Computed values

Formula; Symmetry; Case; measured; Functional; Remark; Enthalpy of formation [eV/atom]
Ga5N2P2As; I-4m2; -; -; DFT-PBEsol; -; -0.23
AlInSb2; F-43m; -; -; PET-MAD-S 1.6 (machine-learned potential); -; -0.24
Gd2Pd2Pb; P4/mbm; -; -; DFT (r2SCAN); doubtful: it includes the strain energy of another functional's geometry; -0.85
B82 InNi2; -; -; -; PW91; doubtful: it includes the strain energy of another functional's geometry; 0.07
AlGa3P4; R3m; -; -; DFT-PBEsol; -; -0.45
VW3S7Se; P3m1; -; -; optB88-vdW; doubtful: it includes the strain energy of another functional's geometry; -0.99
Sn2CoAg5; Pmm2; -; -; DFT (LDA); -; 0.08
NaAgO; I4/mmm; started as I-4m2; -; SevenNet-l3i5 (machine-learned potential); -; -0.82
CoMnLaGe2; I-4m2; -; -; PET-OMat-S (machine-learned potential); not the ground state; -0.53
ZnAg2O4; I4_1/amd; -; -; MACE-MPA-0 (machine-learned potential); -; -0.47
Mn5O8; C2/m; -; -; DFT-PBE; -; -1.80
gamma-GaSe; R3m; -; GaSe (phase not stated): formation enthalpy = -158.99 kJ/mol, or -0.82391 eV/atom (298 K); DFT (r2SCAN); doubtful: it includes the strain energy of another functional's geometry; -0.69
SiSe2; P6_222; -; SiSe2 (Ibam): formation enthalpy = -180 kJ/mol (298 K, thermochemical tables); DFT-PBEsol; -; -0.16
HgInNaSr; P4/nmm; -; -; PET-OMat-S (machine-learned potential); -; -0.31
B2NP; Cmm2; -; -; DFT (r2SCAN); doubtful: it includes the strain energy of another functional's geometry; -0.32
Ge3Zr2HfO9; P-3m1; -; -; MACE-MPA-0 (machine-learned potential); -; -2.32
AlInPAs; Pm; -; -; DFT-PBE; doubtful: it includes the strain energy of another functional's geometry; -0.36
MoWCr2N4; P3m1; -; -; DFT-PBEsol; doubtful; -0.62
InB3N2P2; Pmm2; -; -; PBEsol+D3(BJ); -; 0.22
Al3RuCoNi; P4mm; -; -; DFT-PBE; -; -0.63
GaInPSb; R3m; -; -; DFT-PBE; -; -0.08
AlZrHfN3; P3m1; -; -; DFT-PBEsol; -; -1.65
Sn8AuSb; C222; -; -; PET-OMAD-S (machine-learned potential); -; -0.01
SbGaN2; P3m1; -; -; DFT (LDA); -; -0.12
GeSi5N8; Pm; -; -; SCAN; doubtful: it includes the strain energy of another functional's geometry; -1.13
SnGe; I-4m2; -; -; LAK; -; 0.43
TaNb; Pm-3m; -; -; SCAN; -; 0.00
BaLi2; P6/mmm; -; -; PBE+D3(BJ); -; 0.08
InAl5N6; R32; -; -; DFT (LDA); doubtful: it includes the strain energy of another functional's geometry; -1.32
Ge2ZrHfO6; Pmm2; -; -; rev-vdW-DF2; doubtful: it includes the strain energy of another functional's geometry; -2.51
ZrHfY2O7; Cm; -; -; LAK; doubtful: it includes the strain energy of another functional's geometry; -3.84
TaBi3O7; P-1; -; -; SevenNet-0+D3(BJ) (machine-learned potential); -; -1.89